First-principles data

* LuBrI2 (P2_1/m, monoclinic), biaxially strained by +0.75% in the (010) plane: HSE06+D3(BJ) calculated band gap 3.3 eV
* VMoPtNi (Pmmm): HSE06 hybrid DFT calculated band gap 0.0 eV
* Cs4RbCuO2Te (P4/mmm, tetragonal): HISS calculated band gap 2.5 eV
* Ag2Zn (Fmmm, orthorhombic): WC calculated band gap 0.0 eV
* KAlSi (P-6m2), on the lattice of KGaSi: HSE06 hybrid DFT calculated band gap 0.6 eV
* ordered Sr0.2Ca0.8O (C2/m, monoclinic): HSE06 hybrid DFT calculated band gap 5.2 eV
* Au5Li (P4/mmm, tetragonal): r2SCAN meta-GGA calculated band gap 0.0 eV
* Sn3O4 (P2_1/c, monoclinic), biaxially strained by +2.4% in the (100) plane: Hartree-Fock calculated band gap 8.0 eV; vs expt.: Sn3O4 (P21/c): band gap 2.46 eV (powder, nanostructure, UV-vis diffuse reflectance)
* Si2Te3S (C2): HSE06 hybrid DFT calculated band gap 2.0 eV
* Y2O3 (Pbcn, orthorhombic): HSE06 hybrid DFT calculated band gap 6.0 eV; vs expt.: Y2O3 (Ia-3): band gap 5.6 eV (approximate value)
* Pb3ZnSeTe3 (Amm2, orthorhombic): HSE06 hybrid DFT calculated band gap 1.2 eV
* BaRaCaSO6 (F-43m, cubic): HSE06 hybrid DFT calculated band gap 4.8 eV
* Li6NCl3 (P-3m1, trigonal): HSE06 hybrid DFT calculated band gap 3.3 eV
* SnBr2 (C2/m, monoclinic), uniaxial strain ∥ [100]: +1.5%: mBEEF calculated band gap 2.3 eV; vs expt.: unstrained SnBr2 (Pnma): band gap 3.5 eV (single crystal, 300 K, optical absorption)
* CsPbBr3 (Cmcm): HSE06 hybrid DFT calculated band gap 3.6 eV
* hexagonal Ga2S3, biaxially strained by +1% in the (0001) plane: DFT-LDA calculated band gap 1.6 eV; vs expt.: unstrained Ga2S3 (monoclinic, Cc): band gap 3.05 eV (single crystal, 300 K, thermoreflectance)
* Nb4CN3 (Pmm2, orthorhombic): mBEEF calculated band gap 0.0 eV
* CaMg2Se3 (P-3m1): PBEsol+D3 calculated band gap 2.4 eV
* Ag2SiSe3 (P21/c), -2.4% uniaxial strain along [010]: EV93 calculated band gap 1.2 eV
* GaAl3BAs5 (R3m, rhombohedral), biaxially strained by +0.75% in the (0001) plane: r2SCAN meta-GGA calculated band gap 0.5 eV
* Pb2Fe2OS2F2 (I4/mmm, tetragonal), at 2 GPa: HISS (remark: doubtful) calculated band gap 2.4 eV
* ordered Hf0.5Zr0.5RuSb (P-4m2, tetragonal): HSEsol calculated band gap 0.0 eV
* Pt3Rh (Pm-3m), at 4 GPa: vdW-DF-C09 calculated band gap 0.0 eV
* LaCo2Al (R-3m, rhombohedral), lattice fixed to that of LaPd2Al: AM05+SOC calculated band gap 0.0 eV